Calculated properties

r²SCAN+rVV10 run on Zn5Sb2Br4 (space group P31m) finished: volume per atom = 30 Å^3/atom
r2SCAN meta-GGA run on TaReS (space group P4/nmm) finished: net spin moment = 0.0 μB per atom
r²SCAN+rVV10 run on BaRh2Ga2 (space group I4/mmm) finished: plasma frequency maximized over polarization directions = 2.81 eV, plasma frequency spread Δω_p (max − min) = 0.13 eV
r2SCAN meta-GGA run on Lu(H2PO2)3 (space group R-3) finished: highest Γ-point phonon frequency without LO–TO splitting = 2487 cm-1, frequency of the most intense Raman mode in the 700–1400 cm⁻¹ range = 1087 cm-1, Raman efficiency of the most intense line between 700 and 1400 cm⁻¹ = 81.5 10⁻⁹ per cm and steradian, combined scattering efficiency of all Raman peaks from 700 to 1400 cm⁻¹ (longitudinal optical phonons omitted) = 192.5 10⁻⁹ per cm and steradian, fraction of the full spectrum's integrated Raman intensity due to the strongest line from 700 to 1400 cm⁻¹ = 14 %
r²SCAN+rVV10 run on Na3VO4 (space group Pmn21) finished: calculated energy gap = 4.5 eV
r2SCAN meta-GGA run on Hf2ZrPd (space group P4/mmm) finished: net spin moment = 0.0 μB per atom
r²SCAN+rVV10 run on BaMgZnSn2 (space group P4/nmm) finished: volume per atom = 27 Å^3/atom
r²SCAN+rVV10 run on BiSBr (space group Pnma) finished: min. optical phonon freq. = 25 cm-1, highest phonon frequency at Γ with the non-analytical term correction = 291 cm-1
Boltzmann equation in PET-MAD, on a structure that the potential relaxed and DFT didn't run on Rb2NaMg3Bi3 (space group P-6), temperature: 300 finished: off-diagonal fraction κ_OD/κ_L at 300 K (phonon Boltzmann transport, MLFF) = 13 %, four-phonon scattering fraction for heat-carrying phonons at 300 K (BTE, MLIP) = 8 %, phonon MFP at 50% of cumulative κ_L at 300 K from the Boltzmann transport equation with an MLIP = 24.1 nm, BTE-calculated a-axis lattice thermal conductivity κ_L at T = 300 K using a machine learning potential (MLP) = 0.53 W/m·K, MLIP-BTE κ_l ∥ b at 300 K = 0.53 W/m·K, c-axis κ_lat at 300 K from Boltzmann transport with a machine-learned force field = 1.75 W/m·K
r²SCAN+rVV10 run on V2O5 (space group C2/c) finished: mass density = 4.26 g/cm^3, energy relative to competing phases = 30 meV per atom, cohesive energy = 5.92 eV atom⁻¹ [experimental value: V2O5 (Pmmn): cohesive energy 5.56 eV per atom; V2O5 (shcherbinaite, Pmmn): density 3.36 g/cm³ (synthetic)]
r2SCAN meta-GGA run on C2HN3 (space group Cmc21) finished: volume per atom = 6 Å^3/atom
r2SCAN meta-GGA run on CaSnN2 (space group P63/mmc) finished: E_B of the lowest-lying exciton with ionic screening included = 0.0060 eV, radius a_X of the lowest-lying exciton (lattice polarisation included) = 56.4 angstrom, phonon-screening-induced relative reduction in E_b of the lowest exciton = 87 %, upper phonon energy cutoff capturing nine-tenths of the lattice contribution to screening = 77 meV
r2SCAN meta-GGA run on Cr2S3 (space group R-3c) finished: largest site-resolved magnetic moment = 2.79 μB, magnetization = 0.82 T, FM stabilisation energy against the most favourable competing order = 24.4 meV per magnetic atom [experimental value: Cr2S3 (β, R-3): ordered moment 1.72 μB (for Cr, 4.2 K, Cr I site)]
r2SCAN meta-GGA run on TiTc3 (space group P4/mmm) finished: net spin moment = 0.0 μB per atom
HSE06 hybrid DFT run on RbNbO3 (space group R3m) finished: formation energy = -2.5 eV atom⁻¹
r2SCAN meta-GGA run on YZnAlSi (space group Pmmm) finished: mass density = 4.77 g/cm^3, energy relative to competing phases = 204 meV per atom, cohesive energy = 3.81 eV atom⁻¹, DOS(E_F) = 0.40 per eV per atom
r2SCAN meta-GGA run on KAg2PS4 (space group I-42m) finished: volume per atom = 23 Å^3/atom [experimental value: volume 22.56 Å³/atom (diffraction)]
r2SCAN meta-GGA run on Rh3InSnSb (space group P-6m2) finished: net spin moment = 0.0 μB per atom
r²SCAN+rVV10 run on Y6RuI10 (space group P-1) finished: net spin moment = 0.0 μB per atom
r2SCAN meta-GGA run on MgBeBr4 (space group Cmcm) (remark: without LO-TO splitting) finished: top zone-centre optical mode = 595 cm-1
r²SCAN+rVV10 run on NaReP2 (space group P63/mmc) finished: mass density = 6.66 g/cm^3, energy relative to competing phases = -14 meV per atom, cohesive energy = 4.53 eV atom⁻¹
r2SCAN meta-GGA run on Rh3Sn2Ge (space group P-62m) finished: formation energy = -0.5 eV atom⁻¹
r2SCAN meta-GGA run on KPtP (space group P213) finished: volume per atom = 22 Å^3/atom
r²SCAN+rVV10 run on MgF2 (space group I41/amd) finished: mass density = 2.92 g/cm^3, energy relative to competing phases = 49 meV per atom, cohesive energy = 5.02 eV atom⁻¹ [experimental value: MgF2 (P42/mnm): cohesive energy 1471 kJ/mol (atomization energy of the solid, per formula unit); MgF2 (sellaite, P42/mnm): density 3.15 g/cm³ (298 K)]